When ordered Si2.5Ge0.5N4 in Pm is calculated with PBE, the mean electron effective mass is 0.46 m_e.
When a two-dimensional crystal of chromium ditelluride is calculated with LDA, the density of states within about 0.2 eV of the Fermi level is 0.750 states/eV per atom, the spin polarisation near the Fermi level is 73.57 % and the largest spin moment on one atom is 2.491 μB.
We ran r2SCAN on KCoMnF6 in Imma and found that its largest spin moment on one atom is 3.820 μB.
We ran r2SCAN on TaNbO5 in Pmn21 (+3% axial strain in the [001] direction) and found that its lattice constant a is 3.779 Å, its lattice constant b is 3.897 Å, its lattice constant c is 13.37 Å, its density is 5.967 g/cm³, its mean distance to the nearest neighbour is 1.888 Å and its shortest distance from O to its first shell of neighbours is 1.802 Å.
We ran PET-OMAD-S (machine-learned potential) on Ga2Al4NP5 in P3m1 and found that its bulk modulus is 88 GPa.
We ran LDA on wurtzite tin carbide and found that its volume is 16 Å³/atom.
When vanadium(V) oxide in I4/mmm (P = 5 GPa) is calculated with PBE+U, the theoretical band gap is 0.0 eV. In the lab, V2O5 (Pmmn) at ambient pressure shows a band gap of 2.3 eV.
When EuCO3 in R3m is calculated with PET-OMat-S (machine-learned potential), the volume is 14 Å³/atom.
When tetra-auricupride (AuCu) ((001) biaxial strain, ε = -1%) is calculated with PBEsol, the strain normal to the (001) plane is 1.502 %.
When Na3PdMnO4 in Cmcm is calculated with PBE+U, the lattice constant a is 5.904 Å, the lattice constant b is 8.512 Å and the lattice constant c is 10.83 Å.
When SnGe2SiO8 in P2/m is calculated with MACE-MPA-0 (machine-learned potential) (remark: without LO-TO splitting), the highest zone-center phonon frequency is 807 cm-1.
When indium in I4/mmm ((001) biaxial strain, ε = +1.2%) is calculated with PBE, the density is 6.872 g/cm³, the mean distance to the nearest neighbour is 3.359 Å and the strain normal to the (001) plane is -1.482 %. In experiments on unstrained In (distorted fcc, I4/mmm), the density is 7.3 g/cm³.
We ran LDA on Sr2ZrHfO6 in P4/mmm (same cell size and shape as Sr2ZrTiO6) (remark: doubtful) and found that its hole mass (harmonic mean over directions) is 1.176 m_e.
When B2 ScCd in Pm-3m (at 1 GPa) is calculated with CHGNet 0.3.0 (machine-learned potential), the volume is 22 Å³/atom.
We ran vdW-DF-C09 on indium(III) oxide in P-3m1 and found that its volume is 13 Å³/atom. As measured, In2O3 (R-3c) has a volume of 12.61 Å³/atom (diffraction).
We ran PBE on Ag5PS4Cl2 in Amm2 and found that its lowest optical phonon at the zone centre (negative if imaginary) is 18.64 cm⁻¹, its mean electronic relative permittivity is 6.269 and its long-wavelength refractive index (mean over directions) is 2.504.
When Ba2H6CoO6 in P21/c (+2.4% biaxial strain in the (010) plane) is calculated with PBE, the net magnetic moment is 0.2 μB/atom.
We ran PBEsol on cubic perovskite SrCrO3 in Pm-3m and found that its net magnetic moment is 0.0 μB/atom.
When ordered AlAs0.5Sb0.5 in P3m1 ((0001) biaxial strain, ε = -1%) is calculated with PBEsol, the energy relative to the unstrained cell is 2.255 meV/atom and the mean in-plane stress, positive in tension is -1.373 GPa.
When Na2AuP in Cmcm is calculated with PBE, the theoretical smallest direct gap is 0.355 eV.
When CuScHfTiO6 in R3 is calculated with r2SCAN, the formation energy is -3.1 eV/atom.
When Ir2PtNiSi4 in Pm (-1% biaxial strain in the (100) plane) is calculated with r2SCAN, the lattice constant a is 5.423 Å, the lattice constant b is 3.440 Å, the lattice constant c is 5.921 Å, the density is 11.28 g/cm³, the mean distance to the nearest neighbour is 2.367 Å and the shortest distance from Ir to its first shell of neighbours is 2.345 Å.
When magnesium sulphide in P63mc ((11-20) biaxial strain, ε = -2.25%) is calculated with HSE06, the theoretical smallest direct gap is 4.537 eV.
We ran PBEsol on LaPd2Ge2 in I4/mmm (-1.5% axial strain in the [001] direction) and found that its volume is 19 Å³/atom.